First-principles data

vdW-DF-cx gives a Cu substitutional on Au (CuAu) (14-fold site) in tetragonal CaAu₆Si₂ (P4/mmm, no. 123) (substitution level 1/24) an electronic density of states near the Fermi level (within about 0.4 eV) of 0.296 states/eV per atom. DFT-PBEsol predicts that the (110) surface of tetragonal RhPtNi₂ (P4mm, no. 99) (7.5-Å-thick slab) (remark: doubtful) has a net spin moment of 0.54 Bohr magnetons per atom. MS0 gives a neutral Ru vacancy defect (VRu) in tetragonal RuCo₂Cu (P4/mmm, no. 123) (32-atom host supercell) an electronic density of states near the Fermi level (within about 0.4 eV) of 0.673 states/eV per atom, a spin polarization near EF of -4.16 %, a total spin moment ms of the cell of 40.56 μ_B and a largest on-site spin moment of 2.022 μ_B. DFT-HSE06 gives the (110) surface of orthorhombic WTiO₄ (Pmc2₁, no. 26) (7.2-Å-thick slab) (remark: doubtful: this k-mesh is coarse for a metal) a conduction band minimum below the vacuum level of 3.97 eV. DFT-HSE06 gives the (101̄1) surface of rhombohedral Ni₂Se₃ (R3̄c, no. 167) (5.0-Å-thick slab) a computed electronic band gap of 0.00 eV. r²SCAN+D3(BJ) gives trigonal Sn₂S₃Te (P3m1, no. 156) an electronic density of states near the Fermi level (within about 0.4 eV) of 0.195 states/eV per atom. HSEsol predicts that the (001) surface of tetragonal Sr₂IrN₂ (I4/mmm, no. 139) (6.2-Å-thick slab) has a computed electronic band gap of 0.00 eV. vdW-DF3-opt2 gives the (010) surface of orthorhombic ZrPdSn (Pnma, no. 62) (9.0-Å-thick slab) (remark: doubtful: it includes the strain energy of another functional's geometry) a γ_surf of 1.63 J/m^2. DFT-HSE06 gives MgZn2O3 (Cc) a computed maximum gap around the Fermi energy of 3.236 eV and a computed energy of the lowest unoccupied state relative to the highest occupied state of 3.236 eV. Measurements on MgZn2O3 (alloy, P63mc) find a band gap of 3.99 eV (film, optical transmission). r²SCAN+rVV10 gives the (110) surface of monoclinic Ta₂SnO₆ (C2/m, no. 12) (10.6-Å-thick slab) a γ_surf of 0.76 J/m^2. vdW-DF-cx gives triclinic Cr₂Hf₂C₃ (P1̄, no. 2) an electronic density of states near the Fermi level (within about 0.4 eV) of 0.568 states/eV per atom. HSE06+D3(BJ) predicts that a neutral Se vacancy (site 7 of 8) in PtSnTa2Se8 (P3m1) (36-atom cell) has an electronic density of states near the Fermi level (within about 0.4 eV) of 0.218 states/eV per atom.